Simulation summary

* tetragonal Ba₄SSe₃ (P4/mmm), cell parameters taken from Sr₄SSe₃: DD-RSH-CAM computed band gap Eg 2.98 eV
* hexagonal diamond elemental silicon (P6₃/mmc), biaxial ε∥ = -0.75%, (0001) plane: HSE06 computed band gap Eg 1.00 eV; vs experiment: unstrained Si (4-layer polytype, P63/mmc): band gap 1.2 eV (optical transmission)
* ilmenite-type zinc metagermanate (R3̄): HSE06 computed band gap Eg 4.42 eV
* orthorhombic GaAlAsSb (Pmc2₁), biaxial ε∥ = +1%, (100) plane: LDA computed band gap Eg 0.17 eV